DFT results

Experimentally, AlScO3 (Pnma) has a volume of 9.30 Å³/atom (283 K, diffraction). Within DFT-PBEsol, AlScO3 (P21/m) is found to have an atomic volume of 10.6 Å³/atom.
In the lab, Cu2In (η, P63/mmc) shows a formation enthalpy of -24 kJ/mol. Within optB88-vdW, Cu2In (I4/mmm) is found to have a ΔH_f of 0.11 eV atom⁻¹.
rhombohedral CaSb₂HfO₆ (R3, rhombohedral) was studied in DFT-PBEsol, where its atomic volume equals 15.8 Å³/atom.
Within optB88-vdW, trigonal ZrSnPtS₆ (P3m1, trigonal) is found to have a harmonic mean of the directional hole effective masses of 1.243 m_e.
tetragonal Zn₂InHgAl₂ (P4mm, tetragonal) was studied in r2SCAN+D3(BJ), where its E_mix (ref. ZnInAl and ZnHgAl, both P4/nmm) equals 1.757 meV/atom.
Within DFT-PBEsol, tetragonal MgNi₂Al (P4/mmm, tetragonal) is found to have a lowest zone-centre optic mode frequency (negative when imaginary) of 172.2 cm-1.
Within vdW-DF-cx, orthorhombic Zn₂Al (Cmmm, orthorhombic) is found to have an average DOS within approximately ±0.2 eV of the Fermi level of 0.294 states/eV per atom.
Within GLLB-SC, Pb2TeCl2 (P-3m1) is found to have an electron effective mass of 0.32 m_e.
Within DFT-HSE06, trigonal Au₂Se (P-3m1, trigonal) is found to have an atomic volume of 20.2 Å³/atom.
tetragonal CsRbCa₂AsSb (P4mm, tetragonal) was studied in DFT-r2SCAN, where its maximum zone-centre vibrational frequency of the computational cell equals 237.2 cm-1 and its E_mix (ref. Cs₂Ca₂AsSb and Rb₂Ca₂AsSb, both P4mm) equals 3.181 meV/atom.
Within BLYP+D3, B1 CaO (+1% (110) biaxial strain) is found to have a lowest zone-centre optic mode frequency (negative when imaginary) of 266.4 cm-1.
triclinic CdGaAlSTeSe₂ (P1, triclinic) was studied in HSEsol, where its calculated E_g equals 2.53 eV.
trigonal BaSrCa₂O₂S₂ (P3m1, trigonal) was studied in DFT-PBEsol, where its calculated E_g (direct) equals 3.185 eV.
triclinic La₄Al₃GaO₁₂ (P-1, triclinic) was studied in DFT-HSE06, where its calculated E_g equals 5.52 eV.
Zr2TiSiO8 (Imm2) (on the lattice of Zr2TiGeO8) was studied in revTPSS, where its calculated E_g (direct) equals 2.476 eV.
Within DFT-r2SCAN, tetragonal MgLa₄Al (P4/mmm, tetragonal) is found to have a theoretical density of 5.285 g/cm³, an average distance from each atom to its closest neighbor of 3.354 Å, a lattice constant a of 4.013 Å, a lattice parameter c of 11.84 Å and a mean bond length between the Al site and its 8 nearest neighbours of 3.285 Å.
Within DFT-PBEsol, trigonal Ga₂AlAsSb₂ (P3m1, trigonal) is found to have a K_0 of 56 GPa.
trigonal PdAuAgIn₂ (P3m1, trigonal) (lattice fixed to that of NiAuAgIn₂) was studied in DFT-PBEsol, where its average DOS within approximately ±0.2 eV of the Fermi level equals 0.370 states/eV per atom.
Within DFT-r2SCAN, hexagonal Ti₂RhPtGa₂ (P-6m2, hexagonal) (+1.6% (0001) biaxial strain) is found to have a lowest zone-centre optic mode frequency (negative when imaginary) of 48.70 cm-1.
cubic Mg₃ZnO₄ (Pm-3m, cubic) (-4.5% strain applied along the [111] axis) was studied in DFT-PBEsol, where its calculated E_g (direct) equals 3.299 eV.
Within LDA+SOC, cubic RuCu₂Al (F-43m, cubic) is found to have an average DOS within approximately ±0.2 eV of the Fermi level of 0.379 states/eV per atom.
orthorhombic Ti₂ZrMoC₄ (Pmmm, orthorhombic) was studied in DFT-HSE06, where its calculated E_g equals 0.00 eV.
Within DFT-PBEsol, rhombohedral Zr₃N₂ (R3m, rhombohedral) (remark: doubtful: two programs disagree under PBEsol) is found to have a ΔH_f of -1.51 eV atom⁻¹.
cubic ScPdAs (F-43m, cubic) was studied in DFT-PBEsol (remark: doubtful: two programs disagree under PBEsol), where its electron effective mass equals 0.55 m_e.
Within DFT-PBEsol, rhombohedral Ta₂Ti₃Ir (R-3m, rhombohedral) is found to have an atomic volume of 16.2 Å³/atom.
Within DFT-PBEsol, orthorhombic W₂MoPt (Pmmm, orthorhombic) (remark: without LO-TO splitting) is found to have a highest Γ-point phonon frequency of 223 cm-1.
BaAgZnAl2 (Imm2) was studied in DFT-HSE06, where its calculated E_g equals 0.00 eV.
TaNbCo3Ni (R3m) was studied in DFT (LDA), where its atomic volume equals 12.0 Å³/atom.
Within DFT-r2SCAN, trigonal KCdSbCl₆ (P312, trigonal) (-1% (0001) biaxial strain) (remark: without LO-TO splitting) is found to have a highest Γ-point phonon frequency of 250 cm-1.
Within DFT-r2SCAN, cubic Ti₃Sb is found to have an average DOS within approximately ±0.2 eV of the Fermi level of 1.594 states/eV per atom.
rhombohedral TlGaF₆ (R-3, rhombohedral) was studied in DFT-PBEsol, where its atomic volume equals 13.7 Å³/atom.
As measured, unstrained Ti (hexagonal) has a band gap of 0 eV (a metal, no gap). Within DFT-HSE06, hexagonal Ti (P6/mmm, hexagonal) (+0.75% strain applied along the [0001] axis) is found to have a calculated E_g of 0.00 eV.